{"formula": "intermetallic Hf₂TiMnAl₃", "sg": "P6mm", "case": "+2% uniaxial strain along [11-20]", "xc": "hybrid DFT (HSE06)", "remark": "doubtful", "net spin moment [μ_B/atom]": 0.31}
{"formula": "intermetallic Zr₂CoRh", "sg": "P4/mmm", "xc": "DFT (PBEsol)", "net spin moment [μ_B/atom]": 0.07}
{"formula": "MnSi₂ (manganese disilicide)", "sg": "P6₄22", "case": "on the lattice of VSi2", "xc": "hybrid DFT (HSE06)", "net spin moment [μ_B/atom]": 0.84}
{"formula": "Rh2AgCu3", "sg": "P4/mmm", "xc": "DFT (PBEsol)", "net spin moment [μ_B/atom]": 0.13}
{"formula": "MnTe₂ (manganese ditelluride)", "sg": "P3̄m1", "xc": "rVV10+SOC", "net spin moment [μ_B/atom]": 1.03}
{"formula": "InCrO₂ (indium chromium oxide)", "sg": "R3̄m", "case": "+1.5% biaxial strain in the (11-20) plane, other dimensions held", "xc": "DFT (PBEsol)", "net spin moment [μ_B/atom]": 0.71}
{"formula": "BaCoNiAs₂ (barium cobalt nickel arsenide)", "sg": "I4̄m2", "xc": "hybrid DFT (HSE06)", "remark": "doubtful: it relaxed to a cell whose proportions differ from the given one's by over 8%", "net spin moment [μ_B/atom]": 0.45}
{"formula": "intermetallic ZrScFePd", "sg": "I4/mmm", "xc": "r²SCAN+SOC", "net spin moment [μ_B/atom]": 0.19}
{"formula": "intermetallic LaNdRh₄Pt₆", "sg": "Immm", "xc": "hybrid DFT (HSE06)", "net spin moment [μ_B/atom]": 0.08}
{"formula": "vanadium dioxide(R)", "case": "at 4.5 GPa", "xc": "hybrid DFT (HSE06)", "net spin moment [μ_B/atom]": 0.33}
{"formula": "CrSiTe₃ (chromium silicon telluride)", "sg": "R3̄", "case": "+1.6% uniaxial strain along [1-100]", "xc": "r²SCAN+D3(BJ)", "net spin moment [μ_B/atom]": 0.60, "measured": "unstrained CrSiTe3 (R-3): saturation moment per atom 0.572 μB (single crystal, 2 K, SQUID magnetometry)"}
{"formula": "CuC₄N₂H₄Cl₂", "sg": "C2/m", "xc": "r²SCAN+D3(BJ)", "net spin moment [μ_B/atom]": 0.08}
{"formula": "Sc3VO4Br4", "sg": "Fmm2", "xc": "rev-vdW-DF2+U", "net spin moment [μ_B/atom]": 0.17}
{"formula": "intermetallic CoPt₄", "sg": "I4/m", "xc": "DFT (PBEsol)", "net spin moment [μ_B/atom]": 0.55}
{"formula": "MgCrTeO₆", "sg": "P312", "xc": "DFT (PBEsol)", "net spin moment [μ_B/atom]": 0.22}
{"formula": "intermetallic Mn₂Fe₂Ni", "sg": "I4mm", "xc": "r²SCAN+rVV10", "net spin moment [μ_B/atom]": 2.82}